compound, symmetry, method, result, experimental value
URh2Si2, "Fmmm, no. 69", PBEsol+SOC, DOS near E_F (about ±0.4 eV) 1.295 states/eV per atom; largest atomic spin magnetic moment 1.291 Bohr magnetons; maximum on-site orbital magnetic moment (absolute value) 1.978 Bohr magnetons, "URh2Si2 (I4/mmm): ordered moment 1.96 μB (powder, for U, 4.2 K, neutron diffraction)"
C4H10Br2CuN10, P-1, r2SCAN+D3(BJ), a-axis lattice constant 5.169 Å; b lattice parameter 6.413 Å; lattice parameter c 9.029 Å; mass density 2.436 g/cc; ⟨d_NN⟩ 1.291 Å; d_min(H–first shell) 1.017 Å, "a = 5.222, b = 6.508, c = 9.117 Å (295 K, X-ray powder diffraction, on the paper's own axes)"